Ga3AlN4 (gallium aluminum nitride) (R3m) by HISS → volume 10.9 Å3/atom
palladium tetrafluoride (PdF4) (Fdd2), +1.6% (001) biaxial strain by optB88-vdW → volume 12.8 Å3/atom; vs experiment: unstrained PdF4 (Fdd2): volume = 12.57 Å³/atom (diffraction)
PoCl (C2/m), +2.25% biaxial strain in the (001) plane by rVV10 → volume 31.8 Å3/atom
BaSrPCl (R3m) by PET-MAD-S 1.6 (machine-learned potential) → volume 32.8 Å3/atom